Calculated properties

[vdW-DF-cx] AlLiS2 (space group #160): theoretical Eg (direct) = 1.610 eV
[hybrid DFT (HSE06)] ordered Hf0.75Zr0.25O2 (space group #25), V_Hf⁰ defect (site 1 of 2), 24-atom simulation cell: theoretical maximum bandgap in the neighbourhood of the Fermi energy = 3.737 eV, theoretical gap between the highest occupied and lowest unoccupied levels = 0.894 eV, total spin moment per cell = 4 Bohr magnetons, maximum local spin moment = 0.744 Bohr magnetons
[DFT (r2SCAN)] Bi2ClLaO4 (space group #123), La_Bi⁰ defect, supercell size: 32 atoms, reference: pure elements: formation energy E_f = -6.1 eV
[rev-vdW-DF2] NbScSe4 (space group #10), atomically thin sheet, 2 monolayers: mean density of states in a window of roughly ±0.2 eV centred on EF = 0.170 states/eV per atom
[revPBE+D3] BiI6Sb (space group #146), atomically thin sheet, 2 monolayers: ionization potential = 5.8 eV
[MACE-MPA-0 (machine-learned potential)] Si2TaTi (space group #65): formation enthalpy = -0.4 eV/atom
[DFT-PBE] rock salt PbTe (0 0 1), 13.1 Å slab: mean nearest-neighbour (NN) spacing = 3.080 Å, slab thickness between the outermost nuclei = 9.957 Å, shortest interatomic distance = 3.062 Å
[DFT (LDA)] Ni3Sn4 (space group #12): lattice parameter along the a axis = 12.02 Å, b-axis length = 3.993 Å, cell parameter along the c axis = 5.142 Å, mass density = 9.079 g/cc, mean nearest-neighbour (NN) spacing = 2.548 Å, angle between the a and c axes of the conventional cell = 105.2 deg; vs lab value: a = 12.214, b = 4.06, c = 5.219 Å (diffraction, on the paper's own axes), density = 8.65 g/cm³ (298 K)
[DFT-PBEsol] BaSn2Zn2, (100)-cut slab, ca. 7 Å thick, outermost barium exchanged for sodium: mean nearest-neighbour (NN) spacing = 2.839 Å, vertical height h between the lowest and highest atoms = 5.163 Å, substituent–host NN distance in the slab = 3.363 Å
[RPBE+D3] ordered InSe0.75S0.25 (space group #31), atomically thin sheet, 2 monolayers (remark: doubtful): conduction band minimum below the vacuum level = 4.3 eV
[DFT-PBE] ordered PbTe0.5S0.5 (space group #123) (remark: doubtful: it includes the strain energy of another functional's geometry): E_mix (ref. PbTe and PbS, both Fm-3m) = 85.06 meV atom⁻¹
[PET-MAD-S 1.6 (machine-learned potential)] ordered GaAs0.5Sb0.5 (space group #156), V_As⁰ defect, supercell size: 36 atoms, reference: pure elements: formation energy E_f = 2.9 eV